Simulation summary

[r2SCAN meta-GGA] VFePd2 (space group P4/mmm): volume = 14.0 Å³/atom
[r2SCAN meta-GGA] YSc4Ru5 (space group P4/mmm): volume = 16.9 Å³/atom
[r2SCAN meta-GGA] PrPtAl (space group Pnma): volume = 21.3 Å³/atom
[r2SCAN meta-GGA] Mg6Ge2Si (space group P-62m): volume = 19.7 Å³/atom
[r2SCAN meta-GGA] B2S3 (space group Cc): volume = 14.2 Å³/atom; vs lab value: B2S3 (P21/c): volume = 20.04 Å³/atom (diffraction)
[r2SCAN+rVV10] C22H30N4O12Zn3 (space group P-1): volume = 9.3 Å³/atom
[r2SCAN meta-GGA] Sr2Ir3PtSn4 (space group P-4m2): volume = 22.5 Å³/atom
[r2SCAN meta-GGA] K4Cu3CdF12 (space group Im-3m): volume = 13.8 Å³/atom